D022 vanadium trialuminide (I4/mmm) by r2SCAN meta-GGA (remark: doubtful) => D(E) averaged from about 0.2 eV below to about 0.2 eV above E_F 0.159 states/eV per atom
pyrite-type platinum dibismuthide (Pa-3) by PET-OMAD-S (machine-learned potential) => polycrystalline P-wave velocity 3.045 km/s, polycrystalline shear wave velocity 1.429 km/s, Debye temperature Θ_D from the average sound velocity 163.2 K [experiment: Debye temperature = 199 K (cubic beta phase, single crystal, calorimetric, relaxation calorimetry)]
rorisite (CaClF) (P4/nmm), external pressure of 2 GPa by r²SCAN0 => theoretical minimum direct band gap 8.305 eV
gamma titanium aluminide, external pressure of 2 GPa by PET-OMat-S (machine-learned potential) => mean atomic volume 16 A^3/atom
HfZrC2 (P4/mmm), 1 + 1 superlattice by DFT (PBE) => mean atomic volume 13 A^3/atom
CdTe (cadmium telluride), +0.5% isotropic strain within the (001) plane by GLLB-SC => average electron effective mass 0.08 m_0 [experiment: unstrained CdTe (zincblende, F-43m): electron mass = 0.11 m_e (300 K)]
TiNbC2 (P4/mmm) by DFT (PBEsol) => electrical resistivity at 300 K 16 μΩ cm
hcp Cd (P63/mmc) by DFT (PBEsol) => Debye temperature Θ_D from the average sound velocity 132.0 K [experiment: Debye temperature = 164 K (298 K, calorimetric, from heat capacity)]